DFT results

HfZrBi (I4mm) / r2SCAN meta-GGA / density of states within about 0.4 eV of the Fermi level 0.691 states/eV per atom
Fe13In2Ga intermetallic (No. 38) / r2SCAN meta-GGA / mean distance from In to its 14 nearest neighbours 2.768 Å
nickel aluminum oxide (NiAl2O4) (No. 141) / DFT-LDA / density of states within about 0.4 eV of the Fermi level 0.456 states/eV per atom / spin polarisation near the Fermi level -99.69 % / largest spin moment on one atom 1.585 μB
CuFeSb (R-3m), Pd substituting for Cu (6-fold site), 1 in 8 / DFT-LDA (remark: doubtful: it includes the strain energy of another functional's geometry) / substitution energy 0.03 eV
barium titanium vanadium oxide (BaTiV2O8) (No. 12), neutral vanadium-on-titanium antisite, 48-atom supercell, referenced to the pure elements / r2SCAN+D3(BJ) / defect formation energy 2.40 eV
Pt2BiSe3 (R-3m) / HSEsol / density of states within about 0.4 eV of the Fermi level 0.359 states/eV per atom
VPd2 intermetallic (No. 71) / MEAM (force field) / volume 14.4 Å³/atom; vs measured: volume 14.18 Å³/atom (diffraction)
VMn2Zn intermetallic (No. 123), (110) face, 8.2 Å thick film / r2SCAN meta-GGA (remark: doubtful) / density of states within about 0.2 eV of the Fermi level 0.469 states/eV per atom / spin polarisation near the Fermi level -5.04 % / largest spin moment on one atom 3.842 μB